Computed values

Q: What does GAM give for Ta2As3P (P1, triclinic)?
A: The DOS near E_F (about ±0.4 eV) is 0.159 states/eV per atom and the formation energy referenced to the C2/m phases of TaP2 and TaAs2 is 25.22 meV/atom.

Q: What does LDA give for wurtzite InAs (P63mc) (+1.6% uniaxial strain along [0001])?
A: The V/N is 27.5 Å³/atom.
As measured, unstrained InAs (F-43m) has a volume of 27.79 Å³/atom (diffraction).

Q: What does BEEF-vdW give for Ca3Ag2Zn (Cmmm, orthorhombic)?
A: The V/N is 26.5 Å³/atom.

Q: What does LDA give for InAl2PAs2 (I-4m2, tetragonal) (at 2 GPa)?
A: The V/N is 22.4 Å³/atom.

Task: estimate the vdW-DF-cx result for Mg2ScCu3 (P4/mmm) (on the lattice of Mg2ScPd3).
Answer: DOS near E_F (about ±0.2 eV) 0.424 states/eV per atom

Task: estimate the r²SCAN result for CsHF (C2/m, monoclinic).
Answer: E_form -1.88 eV atom⁻¹

Task: estimate the HSE06 result for SrO3 (Aea2, orthorhombic).
Answer: E_form -1.43 eV atom⁻¹

Q: What does PBEsol give for MgTi2Mo (P4/mmm, tetragonal)?
A: The E_form is -0.02 eV atom⁻¹.

Q: What does rVV10 give for In2Br4ICl (Cm) (on the lattice of Sc2Br4ICl)?
A: The lowest zone-centre optic mode frequency (negative when imaginary) is 48.20 1/cm.

Task: estimate the WC result for Pt2AgGa (P4/mmm).
Answer: DOS near E_F (about ±0.4 eV) 0.253 states/eV per atom

Q: What does PET-OMat-S+D3(BJ) (machine-learned potential) give for ScAlN2 (Cmmm, orthorhombic)?
A: The maximum zone-centre vibrational frequency of the computational cell is 772.7 1/cm.

Task: estimate the r2SCAN+D3(BJ) result for Li2MgZnH6 (R3, rhombohedral) (remark: doubtful: the cell and its end members may not have kept one structure).
Answer: formation energy referenced to the R3c phases of LiMgH3 and LiZnH3 14.87 meV/atom

Task: estimate the PBEsol on HSE06 bands with spin–orbit coupling result for YInN2 (I-42d, tetragonal).
Answer: μ_n (directional avg., T = 300 K) 405.4 cm2/V·s, basal-plane electron mobility at room temperature 396.9 cm2/V·s and electron mobility (∥ c, 300 K) 422.6 cm2/V·s

Q: What does LDA give for Ca3CoC4 (C2/m) (+1% biaxial strain in the (100) plane)?
A: The V/N is 14.6 Å³/atom.

Task: estimate the SevenNet-0 (machine-learned potential) result for Fe2Ga2Si (C2/m, monoclinic).
Answer: maximum zone-centre vibrational frequency of the computational cell 327.0 1/cm

Q: What does HSE12s give for TaZrWSi6 (Fmm2, orthorhombic)?
A: The DOS near E_F (about ±0.2 eV) is 0.178 states/eV per atom.